Within GW (G0W0@PBE), ordered AlP0.75As0.25 [Amm2] (+1% biaxial strain in the (001) plane) is found to have a computed direct band gap of 2.084 eV.

A sheet of Cu2WS2Se2 (-1.6% biaxial strain in its plane) was studied in GLLB-SC, where its harmonic average of the effective mass of holes over crystal directions equals 0.495 mₑ.

Within PBE, HfSO5 [Pnma] is found to have a computed bandgap of 4.24 eV.

Within PBE, ordered In0.5Al0.5Sb [R3m] (+2.25% shear strain between [11-20] and [0001]) is found to have a ⟨dNN⟩ of 2.736 angstrom, a distance from aluminum to the closest atom in its first coordination shell of 2.692 angstrom and a longest Al bond length in the first coordination shell of 2.758 angstrom.

Experiment gives InAs (F-43m) a bulk modulus of 57.94 GPa. Within GFN1-xTB (tight binding), wurtzite InAs [P6_3mc] is found to have a compression modulus of 53 GPa.

ordered CdSnAs0.5P1.5 [Cm] was studied in HSE03 (remark: doubtful: it includes the strain energy of another functional's geometry), where its E − E(C2 ordering) equals 31.61 meV per atom.

Within r²SCAN, a 2D form of TaTe2 (remark: without LO-TO splitting) is found to have a highest phonon wavenumber at q = 0 (without LO–TO splitting) of 208 1/cm.

In experiments on unstrained Mo4GaSe8 (F-43m), the volume is 20.20 Å³/atom (100 K, diffraction). lacunar spinel Mo4GaSe8 (+2.4% biaxial strain in the (110) plane) was studied in PBEsol, where its volume per atom equals 20.5 Å^3/atom.

Within PBE, rock-salt NbC [Fm-3m] (+1.5% biaxial strain in the (001) plane) is found to have a lowest zone-center optical phonon frequency (negative if imaginary) of 473.5 1/cm.

ReO3-type WO3 (+1.6% biaxial strain in the (110) plane, other dimensions held) was studied in PET-OMat-S (machine-learned potential) (remark: without LO-TO splitting), where its highest phonon wavenumber at q = 0 (without LO–TO splitting) equals 570 1/cm.

ordered InGa0.5Al0.5O3 [R3] was studied in r²SCAN (remark: doubtful), where its harmonic average of the effective mass of holes over crystal directions equals 1.801 mₑ.

Within LDA, cubic BaCl2 [Fm-3m] (remark: doubtful: it includes the strain energy of another functional's geometry) is found to have an E − E(Pnma) of 4.03 meV per atom.